Simulation summary

Within HSE06@PBE, Cd5ZnS3Se3 [P3m1, no. 156] (-1% (0001) biaxial strain) is found to have a theoretical E_g of 1.4 eV.
Within HSE06@PBE, Mo2SSe3 [P-3m1, no. 164] (P-3m1-ordered, unlike-pair fraction 20%) is found to have a theoretical E_g of 0.9 eV.
Within PBE, NaI [Fm-3m] is found to have a theoretical E_g of 3.5 eV. In the lab, it shows a band gap of 5.9 eV (at an uncertain temperature).
W2SSe3 [Pmn21] (-2.25% biaxial strain in the (001) plane) was studied in GW (G0W0@PBE), where its theoretical E_g equals 1.2 eV.